Benchmark for Ni3Sn-type La3Al

Band gap: experiment: 0 eV (a metal, no gap) | calculated: WC 0.00 eV; DFT-r2SCAN 0.00 eV; DFT-HSE06 0.00 eV; MS0 0.00 eV; DFT-PBE 0.00 eV; DFT-PBEsol 0.00 eV; AM05 0.00 eV; TM 0.00 eV; r2SCAN+rVV10 0.00 eV; DFT (LDA) 0.00 eV; SCAN 0.00 eV; r2SCAN+SOC 0.00 eV
Lattice constant c: experiment: 5.503 Å (hexagonal, CdMg3 type) | calculated: DFT-PBE 5.47 Å; DFT-r2SCAN 5.434 Å
Lattice constant a: experiment: 7.25 Å (polycrystal, X-ray diffraction); 7.195 Å (hexagonal, CdMg3 type) | calculated: DFT-r2SCAN 7.251 Å; DFT-PBE 7.228 Å
Density: experiment: 5.971 g/cm³ (hexagonal, X-ray density) | calculated: r2SCAN+rVV10 6.07 g/cm³; DFT-r2SCAN 5.95 g/cm³; DFT-PBE 5.954 g/cm³